DFT results

ordered Mg0.25Hg0.25Zn0.5S (I-4, tetragonal), light: 450, lifetime: 1, gap: HSE06, bands: semilocal
functional: HSE06, with r²SCAN's spin-orbit correction
computed bandgap of the PV cell absorber: 2.59 eV

SrCO3 (P63/m)
functional: r2SCAN
cell volume per atom: 16.7 Å³ per atom
expt.: SrCO3 (Pnma): volume 12.95 Å³/atom (diffraction)

MgV2(BO3)2 (Pnnm, orthorhombic)
functional: r²SCAN+U
modulus of elasticity in shear: 74 GPa
E-modulus: 189 GPa

Ba2Mn2Zn2As2Te3 (I-4m2, tetragonal)
functional: r²SCAN+rVV10
maximum local magnetic moment: 3.96 μB
magnetic polarization J: 0.00 T
energy advantage of parallel spin alignment over the best alternative arrangement: -432 meV per magnetic atom